DFT results

crystal	space group	system	functional	remark	result	expt.
Nb4TaC2N3	P-6m2	-	mBEEF	-	energy of formation -0.81 eV/atom	-
ordered Cs0.5Rb0.5K2TeH	I4/mmm	-4.5% uniaxial strain along [110]	LDA	-	calculated band gap 2.02 eV	-
ordered Ga0.5Al0.5N	R3m	-0.5% uniaxial strain along [11-20]	HSE06+BSE	-	refractive index at 589 nm with excitons 2.375	-
SrSiN2	I-42d	-	r2SCAN	-	static permittivity 14.2	-
HfSeTe	P3m1	+3.6% uniaxial strain along [11-20]	r²SCAN+D3(BJ)	-	lowest optical phonon at the zone centre (negative if imaginary) 16.11 cm⁻¹	-
SnSi6C	P-42m	-	MACE-MPA-0 (machine-learned potential)	-	shear modulus (Hill average) 26.10 GPa; Young's modulus (Hill average) 70.07 GPa; elastic constant C11 106.8 GPa; elastic constant C12 71.20 GPa; elastic constant C13 58.87 GPa; elastic constant C33 84.72 GPa	-
Sc2Zn3Al	Cm	-	PET-OMAD-S (machine-learned potential)	without LO-TO splitting	top optical phonon 328 cm-1	-
B19 VPt	-	-	r2SCAN	-	density of states within about 0.2 eV of the Fermi level 0.972 states/eV per atom; mean Fermi velocity 3.335 10⁵ m/s	-
K2SeI4	I4/mmm	-	optB88-vdW	without LO-TO splitting	top optical phonon 143 cm-1	-
BaNiIn	P-6m2	-	PBEsol	-	energy of formation -0.13 eV/atom	-
ordered Cd0.25Zn0.75Te	P3m1	-	TASK	-	calculated smallest direct gap 2.190 eV	-
CrIrAu2	P4/mmm	-	LDA	-	density of states within about 0.4 eV of the Fermi level 0.954 states/eV per atom; spin polarisation near the Fermi level 72.62 %; largest spin moment on one atom 2.971 μB	-
NbIrCo2	P4/mmm	-1.6% biaxial strain in the (110) plane	HSE06	-	calculated band gap 0.00 eV	-
BaCu4As2	Cmmm	-	r2SCAN	-	volume 18.5 Å³/atom	BaCu4As2 (R-3m): volume 18.09 Å³/atom (diffraction)
InSeO3F	P21/m	-	N12	-	calculated band gap 3.01 eV	-
TaNbAg	P4/nmm	-	HSE12	-	calculated band gap 0.00 eV	-